First-principles data

1. chalcopyrite CdGeAs₂: PBE+D3 lattice parameter a 5.976 angstrom, lattice parameter c 11.296 angstrom; vs observed: a = 5.943, c = 11.217 Å (tetragonal)
2. YCl3 [C2/m]: MS2 ΔEf -2.5 eV atom⁻¹; vs observed: formation enthalpy -1000 kJ/mol (single crystal, 298 K)
3. KNb₃O₈ [Cmcm, orthorhombic]: PBEsol ΔEf -2.7 eV atom⁻¹
4. Ta₂AlC MAX phase: PBE lattice parameter a 3.093 angstrom, lattice parameter c 13.960 angstrom; vs observed: a = 3.07, c = 13.8 Å (MAX phase)
5. Eu₃Fe₅O₁₂ [Ia-3d, cubic]: PBE+D3 B0 133 GPa; vs observed: bulk modulus 155 GPa (garnet, single crystal, 298 K, from single-crystal stiffnesses)
6. Lu5In3 [P63/mcm]: LAK lattice parameter a 8.972 angstrom, lattice parameter c 6.441 angstrom
7. CaWO4 [I41/a]: SCAN (remark: without LO-TO splitting) highest phonon wavenumber at q = 0 (without LO–TO splitting) 935 cm-1; vs observed: highest zone-centre phonon 912 cm⁻¹ (scheelite, single crystal, Raman, Ag mode)
8. cubanite (CuFe2S3) [Pnma]: MS2 B0 68 GPa; vs observed: bulk modulus 55 GPa (orthorhombic cubanite, single crystal, 300 K, single-crystal XRD compression)
9. AgNbO3 [Pbcm]: PBE0 calculated min. direct gap 4.16 eV; vs observed: optical gap 2.8 eV (roughly, at an unstated temperature, by optical absorption, on a polycrystal)
10. Ba [Im-3m]: revTPSS B0 9 GPa; vs observed: bulk modulus 10.3 GPa (300 K)
11. NaCl-type KI, on the r2SCAN+rVV10 structure: r2SCAN+rVV10 with independent particles and G0W0's gap, at 589 nm index of refraction 1.66, Δn 0.000; vs observed: refractive index 1.68 (single crystal, Tl-activated)
12. BaNiF₄ [Cmc2₁, orthorhombic]: PBEsol ΔEf -2.8 eV atom⁻¹
13. cubic double perovskite Ba₂MgWO₆: revTPSS calculated min. direct gap 3.00 eV
14. Tl₄PbTe₃ [I4/mcm, tetragonal]: OFR2 lattice parameter a 8.816 angstrom, lattice parameter c 13.109 angstrom; vs observed: a = 8.849, c = 13.059 Å (diffraction)
15. SnP₂S₆ [R3, rhombohedral]: HSEsol atomic volume 23 Å³ per atom
16. tetradymite-type Sb₂Te₂Se [R-3m, rhombohedral]: PBE P-wave velocity 2.18 km s⁻¹, speed of sound (shear) 1.33 km s⁻¹, ΘD 111 K
17. YAG (Y3Al5O12) [Ia-3d], on the r2SCAN structure: G₀W₀@r2SCAN, plus r2SCAN's shift by spin-orbit coupling calculated min. direct gap 7.41 eV; vs observed: band gap 8.0 eV
18. ferruccite (NaBF₄): LAK atomic volume 11 Å³ per atom; vs observed: volume 12.11 Å³/atom (diffraction)
19. Th₇Rh₃ [P6₃mc, hexagonal]: AM05 net magnetization 0.0 Bohr magnetons per atom
20. MnPt [P4/mmm, tetragonal]: vdW-DF-cx ΔEf -0.5 eV atom⁻¹
21. antifluorite Rb₂O: HSE06 atomic volume 26 Å³ per atom; vs observed: volume 25.52 Å³/atom (diffraction)
22. CsIO₃ [R3m, rhombohedral]: r²SCAN atomic volume 21 Å³ per atom; vs observed: volume 20.37 Å³/atom (296 K, diffraction)
23. orthorhombic CrAs: AM05 lattice parameter a 5.612 angstrom, b-axis lattice constant 3.201 angstrom, lattice parameter c 6.097 angstrom; vs observed: a = 5.652, b = 3.469, c = 6.208 Å (powder X-ray diffraction, on the paper's own axes)
24. wurtzite MgTe [P6₃mc, hexagonal]: BEEF-vdW ΔEf -0.9 eV atom⁻¹; vs observed: formation enthalpy -208 kJ/mol (wurtzite (B4), 298 K)